First-principles data

We ran SOGGA on SnGe3Si [Imm2] and found that its V/N is 24.0 Å^3/atom.
We ran r2SCAN+D3(BJ) on Zn$_{3}$Sb$_{6}$SeS$_{2}$ [Cm] and found that its V/N is 27.8 Å^3/atom.
When AgCu [Pm-3m] is calculated with PET-OMat-S (machine-learned potential), the V/N is 14.8 Å^3/atom.
We ran PET-OMat-S (machine-learned potential) on La2MgCd [P4/mmm] and found that its V/N is 30.8 Å^3/atom.
When IF5 [Cmc21] is calculated with HSE06+D3(BJ), the V/N is 16.9 Å^3/atom. Experimentally, IF5 (C2/c) has a volume of 15.91 Å³/atom (diffraction).
When MgScCu2 [Fm-3m] is calculated with TM, the V/N is 15.7 Å^3/atom.
We ran mBEEF on Zr$_{2}$S [P-3m1] and found that its V/N is 20.1 Å^3/atom.
When In$_{3}$GaPAs$_{3}$ [P3m1] is calculated with PBE0, the V/N is 26.3 Å^3/atom.
When zinc silicon nitride [R-3m] is calculated with r²SCAN, the V/N is 8.6 Å^3/atom.
We ran MACE-MPA-0 (machine-learned potential) on BeCu$_{2}$SiS$_{4}$ [I-42m] and found that its V/N is 16.9 Å^3/atom.
When Sr$_{2}$CdO$_{3}$ [Imm2] (+1.6% biaxial strain in the (001) plane) is calculated with SevenNet-l3i5 (machine-learned potential), the V/N is 16.9 Å^3/atom.
We ran SevenNet-0 (machine-learned potential) on Na$_{2}$AcLuSe$_{4}$ [P2/m] and found that its V/N is 28.2 Å^3/atom.
When Co$_{2}$AlGe [P4/mmm] is calculated with HSE12s (remark: doubtful), the V/N is 12.0 Å^3/atom.
We ran MACE-MPA-0 (machine-learned potential) on Na$_{2}$B$_{2}$ZrO$_{6}$ [R-3m] and found that its V/N is 12.2 Å^3/atom.
When copper germanium telluride [Imm2] (+2% biaxial strain in the (010) plane) is calculated with r2SCAN+SOC, the V/N is 27.6 Å^3/atom.
When Sn$_{2}$Ge$_{3}$S$_{2}$Te$_{3}$ [Cm] (+1% uniaxial strain along [100]) is calculated with PET-MAD-S 1.6 (machine-learned potential), the V/N is 27.5 Å^3/atom.
We ran r2SCAN+SOC on ZrAu2Ga [I4/mmm] and found that its V/N is 18.1 Å^3/atom.
We ran r2SCAN+rVV10+SOC on Hg$_{2}$ZnSeTe$_{2}$ [Imm2] (at 3 GPa) and found that its V/N is 28.6 Å^3/atom.
When CuAlSiO$_{4}$ [Imma] is calculated with r²SCAN, the V/N is 9.2 Å^3/atom.
When Au$_{2}$AgInSb [P3m1] is calculated with HSE06 (remark: doubtful: it relaxed to a cell whose proportions differ from the given one's by over 8%), the V/N is 22.6 Å^3/atom.
When FrRuCl6 [R-3] is calculated with HSE12 (remark: not the ground state), the V/N is 32.1 Å^3/atom.
When HfSnO$_{4}$ [I4$_{1}$/amd] is calculated with BEEF-vdW, the V/N is 13.3 Å^3/atom.
When InAlSe2Te [Cm] (-0.8% biaxial strain in the (001) plane) is calculated with r2SCAN+D3(BJ), the V/N is 25.7 Å^3/atom.
When NaLaSn$_{2}$O$_{6}$ [R3] is calculated with SevenNet-l3i5 (machine-learned potential), the V/N is 13.3 Å^3/atom.
When ScInN2 [P4/nmm] is calculated with MS-PBEl, the V/N is 12.2 Å^3/atom.
When Co$_{2}$NiGe$_{2}$ [R3m] (-1.6% uniaxial strain along [11-20]) is calculated with r²SCAN, the V/N is 11.7 Å^3/atom.
When BaAg$_{3}$Ge [I4mm] is calculated with HISS, the V/N is 24.4 Å^3/atom.
We ran GFN1-xTB (tight binding) on Ga$_{5}$AlP$_{4}$As$_{2}$ [P3m1] and found that its V/N is 23.9 Å^3/atom.
When Sc$_{2}$CrN$_{3}$ [C2/m] is calculated with HSE06 (remark: doubtful: the cell isn't fully relaxed), the V/N is 10.5 Å^3/atom.
When Lu4SnC2Sb [P-6m2] is calculated with HSEsol, the V/N is 20.1 Å^3/atom.
We ran HSE06 on Lu$_{2}$SbTe [C2/m] and found that its V/N is 27.9 Å^3/atom.
We ran PBEsol on K$_{4}$Na$_{2}$PBi [P-6m2] and found that its V/N is 34.2 Å^3/atom.